Calculated properties

r2SCAN predicts that monoclinic ScLuAl2O6 [P2_1/c] (at 9 GPa) has a calculated minimum direct energy gap of 3.592 eV.
HSE06 gives cubic BaZrO3 [Pm-3m] a calculated minimum direct energy gap of 4.990 eV. As measured, it has a smallest direct gap of 4.89 eV (cubic perovskite, UV-visible transmittance).
HSE06@PBE gives GeSiO4 [Cm] a calculated minimum direct energy gap of 6.231 eV.
PBE predicts that orthorhombic ordered Sn0.25Ge0.75O2 [Pmmm] (+1.5% biaxial strain in the (001) plane) has a calculated minimum direct energy gap of 0.407 eV.
GW (G₀W₀@PBE) gives cubic CdS [F-43m] (on the lattice of CdSe) a calculated minimum direct energy gap of 1.352 eV. Measurements on unstrained CdS (P63mc) find a band gap of 2.42 eV.
rSCAN predicts that perovskite KZnF3 (-0.75% uniaxial strain along [001]) has a calculated minimum direct energy gap of 6.594 eV.
PBE0@PBE gives orthorhombic HfZr2O6 [Immm] a calculated minimum direct energy gap of 6.220 eV.
PBEsol gives orthorhombic KLaZr2O6 [Amm2] a calculated minimum direct energy gap of 3.485 eV.
GW (G₀W₀@PBE) predicts that GaAl2BN4 [Pmm2] has a calculated minimum direct energy gap of 4.334 eV.
AM05 predicts that monoclinic ordered GaAs0.5P0.5 [Cm] (-1% uniaxial strain along [001]) has a calculated minimum direct energy gap of 0.985 eV. In the lab, GaAs0.5P0.5 (alloy, F-43m) shows a smallest direct gap of 2.04 eV (polycrystal, 1e+17 carriers per cm³, 300 K, electroreflectance).
r2SCAN predicts that β-SnS has a calculated minimum direct energy gap of 0.983 eV. Measurements on SnS (orthorhombic, Pnma) find a smallest direct gap of 1.3 eV (bulk).
HSE06@PBE predicts that orthorhombic PbSrZr2O6 [Amm2] has a calculated minimum direct energy gap of 5.093 eV.
GLLB-SC gives cubic PbFCl [F-43m] a calculated minimum direct energy gap of 6.411 eV. Experimentally, PbFCl (P4/nmm) has a band gap of 5.2 eV (single crystal, reflection spectroscopy).
HSE06 predicts that rhombohedral La2ScAlO6 [R-3] has a calculated minimum direct energy gap of 6.225 eV.
PBEsol+D3(BJ) gives Se3Cl2 [P21/c] (+2.4% uniaxial strain along [100]) a calculated minimum direct energy gap of 1.562 eV.
PBE predicts that Sr2PbHf3O9 [P4/mmm] has a calculated minimum direct energy gap of 3.180 eV.
PBE predicts that vacancy-ordered double perovskite Cs2SnCl6 (-2% biaxial strain in the (001) plane) has a calculated minimum direct energy gap of 2.573 eV. Experiment gives unstrained Cs2SnCl6 (vacancy-ordered double perovskite, Fm-3m) a band gap of 3.9 eV.
GW (G₀W₀@PBE) gives monoclinic SnSi2O6 [C2] a calculated minimum direct energy gap of 6.181 eV.
r2SCAN predicts that orthorhombic K3RbSeTe4 [Imm2] (-1.5% biaxial strain in the (001) plane) has a calculated minimum direct energy gap of 0.989 eV.
GFN1-xTB (tight binding) gives trigonal MoSSe [P3m1] (remark: doubtful: it relaxed to a cell whose proportions differ from the given one's by over 8%) a calculated minimum direct energy gap of 0.626 eV.
HSE06@PBE predicts that monoclinic ordered Zn0.5Cd0.5In2Se4 [C2] has a calculated minimum direct energy gap of 1.746 eV.
HSE06@PBE gives chalcopyrite AgInS2 (-3% biaxial strain in the (110) plane, other dimensions held) a calculated minimum direct energy gap of 1.496 eV. Experimentally, unstrained AgInS2 (chalcopyrite, I-42d) has a band gap of 1.9 eV (298 K, low-temperature form).
PBEsol predicts that PbAl2S4 [Cccm] (+2% biaxial strain in the (001) plane) has a calculated minimum direct energy gap of 2.537 eV.
PBE0@PBE gives Hf3ZrO8 [Cmmm] a calculated minimum direct energy gap of 6.114 eV.